{"formula": "Na4TeO5", "sg": "P-1", "case": "-2.4% biaxial strain in the (100) plane", "xc": "PBE", "d_max from Na to its first coordination shell [Å]": 2.688, "out-of-plane strain ε_⊥ for the (100) orientation [%]": 1.112}
{"formula": "HfZrSe10", "case": "sheet, +0.5% biaxial strain in its plane", "xc": "LDA", "energy relative to the unstrained structure [meV atom⁻¹]": 0.447, "avg. in-plane σ_2D (tension > 0) [N/m]": 0.450}
{"formula": "cristobalite-type BPO4", "sg": "I-4", "case": "-2% biaxial strain in the (001) plane", "xc": "PBE", "lowest q = 0 optical phonon frequency ν_opt (minus sign if imaginary) [cm^-1]": 228.4, "ε_∞ (isotropic average)": 2.628, "long-wavelength index of refraction (isotropic average)": 1.621, "signed birefringence (n_ε − n_ω)": 0.016, "experiment": "unstrained BPO4 (I-4): size of the birefringence 0.0056 (at 589 nm); unstrained BPO4 (high-cristobalite type, I-4): refractive index 1.597 (at 589 nm, mean index); unstrained BPO4 (tetragonal I-4): electronic permittivity 2.7 (single crystal, in the basal plane, 300 K, FTIR reflectivity)"}
{"formula": "WMoTe4", "sg": "P-6m2", "xc": "rev-vdW-DF2", "bulk modulus B_0 [GPa]": 40}
{"formula": "Li2FeCo3O8", "sg": "R3m", "xc": "PET-OMat-S (machine-learned potential)", "atomic volume [Å^3/atom]": 9.6}
{"formula": "In3AlP4", "sg": "I212121", "xc": "GFN1-xTB (tight binding)", "atomic volume [Å^3/atom]": 25.1}
{"formula": "KAgF3", "sg": "I4/mcm", "xc": "r2SCAN", "remark": "doubtful: it includes the strain energy of another functional's geometry", "ΔH_f [eV atom⁻¹]": -2.06}
{"formula": "AlCu2InO4", "sg": "P-3m1", "xc": "r²SCAN+D3(BJ)", "remark": "without LO-TO splitting", "ω_max(Γ) [cm^-1]": 772}
{"formula": "MoF3", "sg": "R-3c", "xc": "PBEsol", "total magnetic moment per atom [μB/atom]": 0.00}
{"formula": "spinel CdIn2O4", "sg": "Fd-3m", "case": "-3% biaxial strain in the (110) plane", "xc": "CHGNet 0.3.0 (machine-learned potential)", "energy relative to the unstrained structure [meV atom⁻¹]": 12.23, "⟨σ_∥⟩ (tension positive) [GPa]": -4.425}
{"formula": "SrTiO3", "sg": "Amm2", "case": "+1% biaxial strain in the (010) plane", "xc": "PBEsol", "computed E_g^dir [eV]": 2.195, "experiment": "unstrained SrTiO3 (cubic perovskite): smallest direct gap 3.75 eV (298 K, Gamma-Gamma)"}
{"formula": "CsLiTa2O6", "sg": "Amm2", "xc": "PBE", "ΔH_f [eV atom⁻¹]": -2.52}
{"formula": "TiSiSb2O", "sg": "Cm", "xc": "r2SCAN", "average DOS within approximately ±0.4 eV of the Fermi level [states/eV per atom]": 0.344}
{"formula": "Ba3RhFeO6", "sg": "R-3c", "xc": "PBE+U", "ΔH_f [eV atom⁻¹]": -2.38}
{"formula": "LaNbCoAu", "sg": "Amm2", "xc": "PBEsol", "computed band gap E_g [eV]": 0.00}
{"formula": "Al3NAs2", "sg": "Imm2", "xc": "LAK", "computed band gap E_g [eV]": 0.48}